Compound & Symmetry & System & Functional & Remark & Result & experimental value \\
\hline
Ga3PAsSb & C222 & - & PET-OMat-S (machine-learned potential) & - & shear modulus (Hill average) 37.06 GPa; Young's modulus (Hill average) 91.45 GPa; Poisson's ratio (Hill average) 0.234; Vickers hardness (empirical estimate) 5.597 GPa; longitudinal speed of sound in a polycrystal 4.672 km/s; transverse speed of sound in a polycrystal 2.754 km/s & - \\
BaLa2SnO6 & R3 & uniaxially strained by +3% along [0001] & PET-MAD-S 1.6 (machine-learned potential) & - & volume 17 Å³/atom & - \\
In2HfZn3 & P4/mmm & - & WC & - & density of states within about 0.2 eV of the Fermi level 0.385 states/eV per atom & - \\
Nb5Mo3 & Pmm2 & - & r2SCAN+SOC & - & density of states within about 0.2 eV of the Fermi level 0.750 states/eV per atom & - \\
Hf2SnS3Se3 & P3m1 & - & HSE06+D3(BJ) & - & calculated band gap 0.8 eV & - \\
RbAlPH & P63mc & (0001)-plane biaxial strain: -3% & B3LYP+SOC & - & lowest optical phonon at the zone centre (negative if imaginary) 59.03 cm⁻¹ & - \\
Sc6In2CN & Fm-3m & - & PET-OMAD-S (machine-learned potential) & - & transverse speed of sound in a polycrystal 4.103 km/s; elastic Debye temperature 516.3 K & - \\
CsRb3Fe2O4 & Amm2 & - & DFT (PBEsol) & doubtful: two programs disagree under PBEsol & largest spin moment on one atom 2.955 μB & - \\
Rh2Ni3 & I4/mmm & - & SOGGA & - & net moment 0.2 μB/atom & - \\
BaCaZnTe3 & Cmcm & +2.25% shear, axes [001] and [100] & r2SCAN meta-GGA & - & mean distance to the nearest neighbour 2.891 Å; shortest distance from Zn to its first shell of neighbours 2.639 Å; longest distance from Zn to its first shell of neighbours 2.772 Å & - \\
Mo2AlRh & Pmm2 & - & HSE06 hybrid DFT & doubtful: it includes the strain energy of another functional's geometry & energy of formation -0.2 eV/atom & - \\
SrSiO3 & Pm-3m & uniaxially strained by +3% along [110] & MACE-MPA-0+D3(BJ) (machine-learned potential) & - & energy relative to the unstrained cell 10.13 meV/atom; uniaxial stress, positive in tension 10.58 GPa & - \\
La4SeO3 & Pm-3m & - & r2SCAN meta-GGA & - & longitudinal speed of sound in a polycrystal 5.103 km/s; transverse speed of sound in a polycrystal 2.865 km/s; elastic Debye temperature 347.0 K & - \\
In3Al3NP5 & P3m1 & under 4.5 GPa & r2SCAN meta-GGA & - & change in volume -4.661 % & - \\
Mg2SnGeN4 & Pmn21 & -1.5% strain along [100], no Poisson relaxation & PET-OMat-S+D3(BJ) (machine-learned potential) & - & energy relative to the unstrained cell 2.457 meV/atom; uniaxial stress, positive in tension -4.165 GPa & - \\
SiP & C2/m & - & HSE06+D3(BJ) & - & calculated smallest direct gap 1.302 eV & SiP (Cmc21): band gap = 1.71 eV \\
GaAl2As3 & P3m1 & (11-20)-plane biaxial strain: +0.8% & DFT (PBEsol) & - & volume 23 Å³/atom & - \\
InGa4As5 & R3m & - & GFN1-xTB (tight binding) & - & volume 24 Å³/atom & - \\
Cs2Mn4Se3S & Amm2 & - & SevenNet-l3i5 (machine-learned potential) & not the ground state; doubtful: it relaxed to a cell whose proportions differ from the given one's by over 8% & bulk modulus 23 GPa & - \\
CSi3 & P3m1 & - & DFT (PBEsol) & without LO-TO splitting & top optical phonon 746 cm-1 & - \\
TiPt5 & Cmmm & - & HSE06 hybrid DFT & - & elastic Debye temperature 307.6 K & - \\
Mg2Cd2STe3 & Cm & under 1 GPa & DFT (PBEsol) & doubtful & mean electronic relative permittivity 6.622; long-wavelength refractive index (mean over directions) 2.573 & - \\
beta1-Ni3Si & - & uniaxially strained by -1% along [110] & HSE06 hybrid DFT & - & calculated band gap 0.0 eV & unstrained Ni3Si (Pm-3m): band gap = 0 eV (metallic, no gap) \\
TiS3 & Cmcm & (010)-plane biaxial strain: +0.75% & DFT-LDA & - & lowest optical phonon at the zone centre (negative if imaginary) 61.22 cm⁻¹ & - \\